First-principles data

formula  symmetry  system  functional  remark  result  observed
O3PbTi  R3c, rhombohedral  -  DSH  -  energy at which optical absorption first reaches 10 per micrometre 4.914 eV; R(589 nm) 18.53 %; refractive index n (λ = 589 nm) 2.512; k at 589 nm 0.000; refractive index n (λ = 193 nm) 2.779; k at 193 nm 2.253  O3PbTi (P4mm): refractive index = 2.668 (ceramic, at 633 nm, 300 K, ellipsometry)
S4SeTi  P2/m, monoclinic  -3.6% equibiaxial strain in (100)  r2SCAN+D3(BJ)  -  energy at which optical absorption first reaches 10 per micrometre 1.130 eV; R(589 nm) 35.87 %; refractive index n (λ = 589 nm) 2.993; k at 589 nm 1.650; refractive index n (λ = 193 nm) 0.961; k at 193 nm 2.190  -
ε-FeSi  P2_13, cubic  -4.5% equibiaxial strain in (110)  DFT (r2SCAN)  -  energy at which optical absorption first reaches 10 per micrometre 0.739 eV; k at 193 nm 2.067  -
MgCdSe2  Amm2  -0.5% biaxial strain in the (100) plane  DFT (r2SCAN)  -  energy at which optical absorption first reaches 10 per micrometre 3.267 eV; R(589 nm) 19.64 %; refractive index n (λ = 589 nm) 2.586; k at 589 nm 0.118; refractive index n (λ = 193 nm) 2.263; k at 193 nm 1.447  -
Bi2Ca2SeSr2  I4/mmm, tetragonal  at 1 gigapascals  ωB97X  -  energy at which optical absorption first reaches 10 per micrometre 4.739 eV; R(589 nm) 17.17 %; refractive index n (λ = 589 nm) 2.415; k at 589 nm 0.000; refractive index n (λ = 193 nm) 2.927; k at 193 nm 1.845  -
chalcopyrite As2MgSi  I-42d, tetragonal  -1.5% equibiaxial strain in (100)  DFT (r2SCAN)  -  energy at which optical absorption first reaches 10 per micrometre 2.644 eV; R(589 nm) 30.83 %; refractive index n (λ = 589 nm) 3.497; k at 589 nm 0.005; refractive index n (λ = 193 nm) 1.621; k at 193 nm 2.465  -
Au2GeS4Sr  I222, orthorhombic  -  EV93  -  energy at which optical absorption first reaches 10 per micrometre 2.546 eV; R(589 nm) 24.70 %; refractive index n (λ = 589 nm) 2.976; k at 589 nm 0.028; refractive index n (λ = 193 nm) 2.330; k at 193 nm 1.826  -
double perovskite Ca3O6W  -  +2.4% strain along [100], no Poisson relaxation  hybrid DFT (HSE06)  -  energy at which optical absorption first reaches 10 per micrometre 4.990 eV; R(589 nm) 11.92 %; refractive index n (λ = 589 nm) 2.055; k at 589 nm 0.000; refractive index n (λ = 193 nm) 1.644; k at 193 nm 1.536  -
AlGaIn2N4  Amm2, orthorhombic  under uniaxial strain of +0.5% in the [100] direction  B3PW91  -  energy at which optical absorption first reaches 10 per micrometre 3.237 eV; R(589 nm) 18.20 %; refractive index n (λ = 589 nm) 2.488; k at 589 nm 0.005; refractive index n (λ = 193 nm) 2.618; k at 193 nm 0.749  -
Fr2NiH4  I4/mmm  -  DD-RSH-CAM  -  energy at which optical absorption first reaches 10 per micrometre 5.109 eV; R(589 nm) 5.663 %; refractive index n (λ = 589 nm) 1.625; k at 589 nm 0.000; refractive index n (λ = 193 nm) 1.684; k at 193 nm 0.323  -
Cu2SiTe4Zn  Fmm2, orthorhombic  -  DFT-PBEsol  -  energy at which optical absorption first reaches 10 per micrometre 1.237 eV; R(589 nm) 34.49 %; refractive index n (λ = 589 nm) 3.626; k at 589 nm 0.861; refractive index n (λ = 193 nm) 1.486; k at 193 nm 2.217  -
ordered ZnSe0.2Te0.8  I-4, tetragonal  using the Zn5STe4 cell parameters  hybrid DFT (HSE06)  -  energy at which optical absorption first reaches 10 per micrometre 3.418 eV; R(589 nm) 22.78 %; refractive index n (λ = 589 nm) 2.826; k at 589 nm 0.001; refractive index n (λ = 193 nm) 1.828; k at 193 nm 2.285  -
CdLi2S2Se2Si  Fmm2, orthorhombic  -  hybrid DFT (HSE06)  -  energy at which optical absorption first reaches 10 per micrometre 4.100 eV; R(589 nm) 15.39 %; refractive index n (λ = 589 nm) 2.291; k at 589 nm 0.000; refractive index n (λ = 193 nm) 2.381; k at 193 nm 1.321  -
Al2SSeTe  P1, triclinic  -  DFT-PBEsol  doubtful: it relaxed to a cell whose proportions differ from the given one's by over 8%  energy at which optical absorption first reaches 10 per micrometre 2.862 eV; R(589 nm) 25.38 %; refractive index n (λ = 589 nm) 3.030; k at 589 nm 0.032; refractive index n (λ = 193 nm) 1.748; k at 193 nm 2.395  -
Hf2O6SnZn  R3, rhombohedral  -  N12-SX  -  energy at which optical absorption first reaches 10 per micrometre 4.489 eV; R(589 nm) 11.08 %; refractive index n (λ = 589 nm) 1.998; k at 589 nm 0.000; refractive index n (λ = 193 nm) 2.208; k at 193 nm 0.731  -
LaNa3S3  R-3, rhombohedral  -  r2SCANh  -  energy at which optical absorption first reaches 10 per micrometre 4.463 eV; R(589 nm) 12.45 %; refractive index n (λ = 589 nm) 2.090; k at 589 nm 0.000; refractive index n (λ = 193 nm) 1.920; k at 193 nm 1.107  -